First-principles data

[r²SCAN] Ba8Pt5 in #38: density = 7.56 g/cm³, energy above competing phases = 47 meV/atom, cohesive energy = 4.17 eV/atom, states at Fermi level = 0.45 per eV per atom
[r2SCAN+U] Zn2VO4 in Imma: net moment = 0.00 μB per atom
[anisotropic Eliashberg theory in r2SCAN] Au2HgIn2Sn in P-4m2: superconducting temperature by anisotropic Eliashberg theory in r2SCAN = 0.4 K
[HSE] Rb2Cd2Si2O7 in #15: calculated band gap = 4.28 eV
[r2SCAN0] BaSr2O3 in #164: volume = 18.2 Å³ per atom
[Boltzmann equation in the hybrid HSE06, with Se's mass set to 16] CaFeOSe in #62, temperature: 300, mass of: Se, mass: 16.0 (remark: without scattering by spins): lattice thermal conductivity along b at 300 K by the Boltzmann equation in HSE06, with one element's mass changed = 7.17 W/(m K), lattice thermal conductivity along c at 300 K by the Boltzmann equation in HSE06, with one element's mass changed = 4.90 W/(m K)
[perturbation theory (r2SCAN)] Rb2Zn5As4 in Cmcm: electronic permittivity, as AMSET was given it = 12.0
[a thermal average over PBEsol's bands (fitted to HSE06's, with spin-orbit coupling)] chalcopyrite BeSnAs2 in I-42d: holes' conductivity mass on HSE06's bands = 0.353 mₑ
[r²SCAN] KScGe2O6 in #15: lattice thermal conductivity along a at 300 K by the Boltzmann equation in r2SCAN = 5.26 W/(m K), lattice thermal conductivity along b at 300 K by the Boltzmann equation in r2SCAN = 5.08 W/(m K), lattice thermal conductivity along c at 300 K by the Boltzmann equation in r2SCAN = 6.15 W/(m K), free path beyond which half of the heat is carried at 300 K by the Boltzmann equation in r2SCAN = 35.0 nm, mean lattice thermal conductivity with one isotope of each element at 300 K by the Boltzmann equation in r2SCAN = 5.53 W/(m K), share of the heat-carrying phonons' scattering that is by four-phonon collisions at 300 K by the Boltzmann equation in r2SCAN = 5.5 %
[r²SCAN] Cs2BeO2 in #14: electrons' distance to the next band at their edge = 1.06 eV, holes' least distance to the next band, among the states near their edge = 0.00 eV, hole mass in the lightest direction = 3.76 mₑ, hole mass in the heaviest direction = 21.39 mₑ, distance from the holes' edge to the other spin's = 0.00 eV, holes' distance to the next band at their edge = 0.02 eV
[r²SCAN] Cu2CdSnSe3S in Cm: energy of formation = -0.47 eV per atom
[HSE] Ti2SnO6 in #162: volume = 10.7 Å³ per atom
[Boltzmann equation in the hybrid HSE06] Na2GeS3 in #14: share of the lattice thermal conductivity that is tunnelling between modes at 300 K by the Boltzmann equation in HSE06 = 26.81 %, ratio of the best direction's lattice thermal conductivity to the worst's at 300 K by the Boltzmann equation in HSE06 = 1.60, lattice thermal conductivity in HSE06 at 300 K in the worst direction = 0.639 W/(m K), mean width of the phonons, as a share of their frequency, at 300 K by the Boltzmann equation in HSE06 = 7.60 %, mean lattice thermal conductivity at 300 K by the Boltzmann equation in HSE06 = 0.82 W/(m K)
[r2SCAN+DMFT at 600 K with a fixed double counting] FeCoB2 in P21/m, double counting: fixed, bands: r2scan, kelvin: 600 (remark: with mostly assumed scattering): paramagnet's electronic thermal conductivity at 600 K by DMFT = 10.5 W/(m K)
[r2SCAN+rVV10, for the best-conducting or the mean polarisation] HfZn3 in #194 (remark: above a zero of ε1 at 0.89 eV that is too damped to count): energy of the lowest plasmon for the best-conducting or the mean polarisation = 15.42 eV
[r2SCAN+U, with HSE06's ε∞] spinel MnFe2O4 in #227: static permittivity = 16.5 [experiment: static permittivity 15 (jacobsite, mineral, radio to microwave frequency)]
[r2SCAN+rVV10] stannite-type CuZn2InS4: energy of formation = -0.80 eV per atom
[Boltzmann equation in the hybrid HSE06] Y2(CN2)3 in #167: share of the lattice thermal conductivity that is tunnelling between modes at 300 K by the Boltzmann equation in HSE06 = 12.26 %, ratio of the best direction's lattice thermal conductivity to the worst's at 300 K by the Boltzmann equation in HSE06 = 1.72, lattice thermal conductivity in its worst direction at 300 K by the Boltzmann equation in HSE06 = 2.76 W/(m K), mean width of the phonons, as a share of their frequency, at 300 K by the Boltzmann equation in HSE06 = 2.94 %, mean lattice thermal conductivity in HSE06 at 300 K = 3.42 W/(m K)
[r²SCAN] Zr3GeO8 in #121: Debye mean of the sound speeds = 3.56 km/s, highest sound speed in any direction = 8.12 km/s, lowest sound speed in any direction = 2.18 km/s, acoustic impedance of a polycrystal = 42.6 MRayl, least lattice thermal conductivity at 300 K by Cahill's model = 1.23 W/(m K)
[r²SCAN] Zr6Co2N in P21/c: phonon-limited resistivity at 300 K along the best direction in r2SCAN = 174.42 μΩ cm
[r2SCAN+rVV10] ordered Hg0.75Cd0.25Te in #215: energy of formation = -0.25 eV per atom
[Boltzmann equation in r2SCAN] Ca2FeN2 in C2/m: share of the lattice thermal conductivity that is tunnelling between modes at 300 K by the Boltzmann equation in r2SCAN = 2.54 %, mean width of the phonons, as a share of their frequency, in r2SCAN at 300 K = 1.4 %
[r2SCAN+rVV10] NdMg5Sb4 in #164: volume = 27.0 Å³ per atom
[HSE] wulfenite (PbMoO4) in I41/a: lattice thermal conductivity along a at 300 K by the Boltzmann equation in HSE06 = 0.92 W/(m K), lattice thermal conductivity along b at 300 K by the Boltzmann equation in HSE06 = 0.92 W/(m K), lattice thermal conductivity along c at 300 K by the Boltzmann equation in HSE06 = 0.80 W/(m K), free path beyond which half of the heat is carried at 300 K by the Boltzmann equation in HSE06 = 0.9 nm, mean lattice thermal conductivity with one isotope of each element at 300 K by the Boltzmann equation in HSE06 = 0.88 W/(m K), share of the heat-carrying phonons' scattering that is by four-phonon collisions at 300 K by the Boltzmann equation in HSE06 = 27.4 % [experiment: thermal conductivity 1.5 W/(m K) (295 K, quoted from Pinnow et al.), thermal conductivity 1.5 W/(m K) (along c)]